monoclinic KCrO₃(IO₃) (space group No. 14) by r2SCAN+rVV10 → hole mass (along b) 9.7 m_e, hole mass (at 11° from a) 18 m_e, hole mass (at 11° from the normal to the ab plane) 30 m_e
monoclinic sodium trititanate (space group No. 11) by r2SCAN shifted to the HSE06 gap → refractive index at long wavelengths 2.02, electronic permittivity 4.06, refractive index at 589 nm 2.07, birefringence at long wavelengths 0.075, birefringence at 589 nm 0.078, Abbe number 26
trigonal ZrCuAu₂Zn₂ (space group No. 164) by r²SCAN → field gradient Vzz (Zr) -5.56 ×10²¹ V/m², field gradient's asymmetry (Zr) 0.00, quadrupole coupling size (Zr) 23.7 MHz, highest NQR line (Zr) 7.10 MHz, field gradient Vzz (Cu) -0.93 ×10²¹ V/m², field gradient's asymmetry (Cu) 0.00
Mg2Au4ZnSn (space group R-3m) by r²SCAN → colour CIELAB (L*) 91, colour CIELAB (a*) -1, colour CIELAB (b*) 0.00, colour CIELAB (C*) 1
trigonal K₃Cu₂MgCl₉ (space group No. 164) by r²SCAN → distance to the next valence band of its spin 0.10 eV
LiTlMgF6 (space group P42nm) by r2SCAN + spin-orbit coupling → valence spin splitting 0.00 meV, conduction spin splitting 0.00 meV
monoclinic Mg₃In₂Sn₄ (space group No. 12) by r²SCAN → interband ε2 (0.5 eV) 165, interband ε2 (0.75 eV) 127, interband ε2 (1 eV) 89, interband ε2 (1.25 eV) 59, interband ε2 (1.5 eV) 46, interband ε2 (2 eV) 26
orthorhombic NiRuZnGa (space group No. 47) by r²SCAN → shear modulus 93.2 GPa, Young's modulus 241 GPa, Poisson ratio 0.30, density 9.68 g/cm³, hydrostatic bulk modulus 196 GPa, universal anisotropy index 0.72
BiZn2ScO6 (space group R3) by r2SCAN + spin-orbit coupling → valence spin splitting 5 meV, conduction spin splitting 0.00 meV
orthorhombic Ac₂MgH₈ (space group No. 44) by r²SCAN → r2SCAN gap without the coupling 2.50 eV
trigonal BaAlPbH (space group No. 156) by r2SCAN+rVV10 → electrons per atom (filled shells, Ba 5p) 6.0, band centre from the valence band top (filled shells, Ba 5p) -13.69 eV, electrons per atom (filled shells, Al 3p) 2.2, band centre from the valence band top (filled shells, Al 3p) -3.51 eV, electrons per atom (filled shells, Pb 6s) 1.5, band centre from the valence band top (filled shells, Pb 6s) -8.64 eV
hexagonal Zr₅Co₃ (space group No. 193) by r²SCAN → calculated band gap 0.00 eV
monoclinic CdC₄N₂H₄Cl₂ (space group No. 12) by r2SCAN+rVV10 → bulk over shear modulus 2.33, longitudinal sound speed 3.78 km/s, transverse sound speed 1.98 km/s, mean sound speed 2.21 km/s, Debye temperature 283 K, minimum lattice thermal conductivity 0.79 W/(m K)
monoclinic C₁₀H₁₀N₂O₆ (space group No. 14) by r2SCAN+rVV10 → volume 8.8 Å³ per atom; vs measured: volume = 9.79 Å³/atom (120 K, diffraction)
orthorhombic YRuH₅ (space group No. 71) by r2SCAN shifted to the HSE06 gap → refractive index at long wavelengths 2.62, electronic permittivity 6.85, refractive index at 589 nm 2.79, birefringence at long wavelengths 0.236, birefringence at 589 nm 0.268, onset of direct absorption at 1 per μm 2.49 eV
tetragonal La₂Pt₆P₃ (space group No. 141) by r²SCAN → absorption of a small sphere in water (400 to 700 nm) 15 μm²/μm³, absorption of a small sphere in water (700 to 1350 nm) 6.7 μm²/μm³
NaLuRuH6 (space group F-43m) by r²SCAN → volume 9.1 Å³ per atom
orthorhombic SrCaAg (space group No. 62) by r²SCAN → colour CIELAB (L*) 89, colour CIELAB (a*) -2, colour CIELAB (b*) 6, colour CIELAB (C*) 7
Tl2MgTe2 (space group Ibam) by r2SCAN shifted to the HSE06 gap + spin-orbit coupling → refractive index at 589 nm (along a) 4.15, refractive index at 589 nm (along b) 4.32, refractive index at 589 nm (along c) 3.93
HfIrPdGa (space group F-43m) by r²SCAN → states at the Fermi level 0.50 per eV per atom
hexagonal RbU(SO₄)₂ (space group No. 194) by r2SCAN+U shifted to the HSE06 gap → refractive index at 589 nm (across c) 1.72, refractive index at 589 nm (along c) 1.71
cubic Mn₃Cr₄CmO₁₂ (space group No. 204) by r2SCAN+U → quadrupole coupling size (Cr) 3.03 MHz, highest NQR line (Cr) 1.52 MHz, field gradient Vzz (Cm) 0.00 ×10²¹ V/m², field gradient Vzz (O) -5.72 ×10²¹ V/m², field gradient's asymmetry (O) 0.02, quadrupole coupling size (O) 3.54 MHz
rhombohedral RbNa₂ScI₆ (space group No. 146) by r2SCAN+rVV10 → energy above hull 51 meV/atom, cohesive energy 3.06 eV/atom, density 3.91 g/cm³, formation energy with spin-orbit coupling -1.446 eV/atom
orthorhombic WPdPt₄ (space group No. 47) by r²SCAN → mean Bader charge (W) 1.24 e, mean Bader charge (Pd) 0.11 e, mean Bader charge (Pt) -0.34 e